With HSE06 hybrid DFT, we obtain for CsCu3S2 (space group C2/m) (in the TlCu3S2 lattice) a calculated electronic band gap of 1.9 eV.
Calculations on AuPd2Sn (space group I-4m2) with DFT (PBEsol) yield a calculated electronic band gap of 0.0 eV.
Calculations on AlCu5 (space group F-43m) (in the Cu5Sn lattice) with MS-B86bl yield a calculated electronic band gap of 0.0 eV.
With HSE06+D3, we obtain for BSH (space group P21/m) (on the lattice of BSF) a calculated electronic band gap of 4.5 eV.
Calculations on LaLu3N2Se2F2 (space group Cm) (+1% biaxial strain in the (010) plane) with DD-r2SCANH+SOC yield a calculated electronic band gap of 2.9 eV.
With HSE06 hybrid DFT, we obtain for ZnY4Se7 (space group Cm) a calculated electronic band gap of 1.4 eV.
Calculations on CuTe2Y (space group Cm) with HSE12 yield a calculated electronic band gap of 1.5 eV. As measured, CuTe2Y (low-temperature trigonal, P-3m1) has a band gap of 0.6 eV (ceramic).
Calculations on AgCu (space group P-3m1) with DFT (PBEsol) yield a calculated electronic band gap of 0.0 eV.
With HSE06 hybrid DFT, we obtain for AgCaH6Rh (space group F-43m) a calculated electronic band gap of 3.4 eV.
Calculations on TeO2 (space group Fdd2) with rMS-RPBEl yield a calculated electronic band gap of 3.4 eV. Experiment gives TeO2 (α, P41212) an optical gap of 3.75 eV.
Calculations on ordered Cu3In0.5Ga0.5 (space group P-6m2) with DFT (PBEsol) yield a calculated electronic band gap of 0.0 eV.
Calculations on L10 AuCu (space group P4/mmm) with N12 yield a calculated electronic band gap of 0.0 eV.
With HSE06 hybrid DFT, we obtain for CN2Nb2Ru2 (space group Imm2) a calculated electronic band gap of 0.0 eV.
With MS2, we obtain for Ga5InSb6 (space group R3) (+2% (0001) biaxial strain) a calculated electronic band gap of 0.0 eV.
With WC, we obtain for Pt4ScYZn6 (space group Immm) a calculated electronic band gap of 0.0 eV.
With GW (G0W0 from HSE06), we obtain for AlInN4Sc2 (space group Pm) (+0.5% (010) biaxial strain) a calculated electronic band gap of 3.1 eV.